First-principles data

According to DFT (PBEsol), Na2Li2Cu3Ge2C6 (P-3m1) has a volume of 14.0 Å³/atom. According to DFT (r2SCAN), ThW6S8 (R-3) has a volume of 18.4 Å³/atom. According to DFT (r2SCAN), TiN3 (P4/mmm) has a volume of 11.2 Å³/atom. According to DFT (r2SCAN), SrTcO3 (P63/mmc) has a volume of 12.9 Å³/atom. According to r2SCAN+U, Cd2NiMnO4 (P2/c) has a volume of 11.5 Å³/atom. According to DFT (r2SCAN), ordered Ge0.125Si0.875 (P-43m) has a volume of 20.4 Å³/atom. At the DFT (r2SCAN) level, stibiocolumbite (NbSbO4) shows a volume of 13.6 Å³/atom. Experiment gives it a volume of 13.47 Å³/atom (diffraction). According to r2SCAN+rVV10, PdAsSe (Pbcn) has a volume of 21.2 Å³/atom. Measurements on PdAsSe (P213) find a volume of 18.87 Å³/atom (diffraction). According to DFT (r2SCAN), Ge4SiO4Se6 (I-4) has a volume of 28.7 Å³/atom. At the DFT (r2SCAN) level, LiAgCdSnSe4 (Pc) shows a volume of 27.2 Å³/atom. At the r2SCAN+rVV10 level, MgSbSiF9 (R3c) shows a volume of 12.6 Å³/atom. At the DFT (r2SCAN) level, Li4Ta3NbO12 (R3) shows a volume of 10.5 Å³/atom. At the DFT (r2SCAN) level, A15 V3Si (Pm-3n) shows a volume of 12.8 Å³/atom. Experiment gives it a volume of 13.30 Å³/atom (diffraction). At the DFT (r2SCAN) level, Hf2Ta2O9 (Amm2) shows a volume of 13.9 Å³/atom. According to hybrid DFT (HSE06), Be2GeSiN4 (Pmc21) has a volume of 8.7 Å³/atom. According to DFT (r2SCAN), Na2W2O7 (Ima2) has a volume of 12.8 Å³/atom. When Na2W2O7 (Cmce) is measured, the volume is 14.36 Å³/atom (diffraction).